Within mBJ, Y2Se2Te (space group I-4m2) (at 6 GPa) is found to have a computed smallest direct gap of 0.830 eV.
Within PBE0, ZnTlAlO4 (space group R3m) is found to have a computed smallest direct gap of 2.996 eV.
Within PBEsol+U, LiLaV2O7 (space group I-4m2) (+2% uniaxial strain along [110]) is found to have a computed smallest direct gap of 0.924 eV.
Within HSEsol, CTi3O8 (space group P3m1) is found to have a computed smallest direct gap of 4.200 eV.
willemite-II Si3N4 (space group I-43d) (at 2 GPa) was studied in vdW-DF-cx, where its computed smallest direct gap equals 4.102 eV. Measurements on Si3N4 (c (cubic), Fd-3m) at ambient pressure find a band gap of 4.8 eV.
α′-Ga2S3 (space group Cc) ([100]–[010] shear strain: +6.75%) was studied in r2SCAN0, where its computed smallest direct gap equals 3.660 eV. Experiment gives unstrained Ga2S3 (monoclinic, Cc) a band gap of 3.05 eV (single crystal, 300 K, thermoreflectance).
InSc5N6 (space group R32) was studied in LDA, where its computed smallest direct gap equals 1.872 eV.
Within GW (G0W0@PBE), HfO2 (space group P-3m1) ([11-20]–[0001] shear strain: +5.4%) is found to have a computed smallest direct gap of 6.793 eV. In experiments on unstrained HfO2 (monoclinic, P21/c), the smallest direct gap is 5.61 eV (powder, 300 K, diffuse reflectance).
HfZrO4 (space group I4_1/a) (ε = +1.6% along [001], all other strain components zero) was studied in optB88-vdW, where its computed smallest direct gap equals 4.452 eV.
Within GW (G0W0@PBEsol), Au2WS4 (space group P-42m) (ε = +3% along [110], all other strain components zero) is found to have a computed smallest direct gap of 1.831 eV.
Within GLLB-SC, Sb4Se3Te3 (space group Pm) is found to have a computed smallest direct gap of 0.841 eV.
Within PBE0@PBE, ilmenite KSbO3 is found to have a computed smallest direct gap of 5.124 eV.
wurtzite ZnO (space group P6_3mc) was studied in GW (G0W0@PBEsol), where its computed smallest direct gap equals 2.095 eV. Experiment gives it a band gap of 3.3 eV (adamantine, 300 K).
InGaAl2N4 (space group I-4) (at 10 GPa) was studied in r2SCAN, where its computed smallest direct gap equals 2.859 eV.
Within rSCAN, HfGeO4 (space group Pmmm) is found to have a computed smallest direct gap of 1.466 eV.
Within PBE, Ga2O3 (space group R-3c) (same cell size and shape as Al2O3) is found to have a computed smallest direct gap of 4.160 eV. Measurements on unstrained Ga2O3 (corundum, R-3c) find a smallest direct gap of 5.32 eV.
VO4 (space group C2/c) was studied in HSE06, where its computed smallest direct gap equals 2.309 eV.
Within BLYP, ZrRuN2 (space group R-3m) (+1.2% shear strain between [0001] and [1-100]) is found to have a computed smallest direct gap of 0.600 eV.
Within PBE+D3(BJ), MgZn3O4 (space group Pm) (at 4 GPa) is found to have a computed smallest direct gap of 1.293 eV. When Mg0.25Zn0.75O (alloy, wurtzite, P63mc) is measured, the band gap is 3.8 eV (film, 300 K, optical absorption).
MgSnO2 (space group P4mm) was studied in optB88-vdW, where its computed smallest direct gap equals 2.006 eV.
Within PBEsol, cubic SrTiO3 (-1% (001) biaxial strain) is found to have a computed smallest direct gap of 2.208 eV. In experiments on unstrained SrTiO3 (perovskite, Pm-3m), the smallest direct gap is 3.75 eV (ellipsometry).
Within LDA, CdSn2ZnO4 (space group P4mm) is found to have a computed smallest direct gap of 1.233 eV.
Within HSE06, Bi2Te2Se (space group R-3m) (-4.5% biaxial strain in (0001), no Poisson relaxation) is found to have a computed smallest direct gap of 0.534 eV. Experimentally, unstrained Bi2Te2Se (R-3m) has a band gap of 0.3 eV.
Within HSE06@PBE, GaAl2P3 (space group Cc) (+1.2% (010) biaxial strain) is found to have a computed smallest direct gap of 2.726 eV.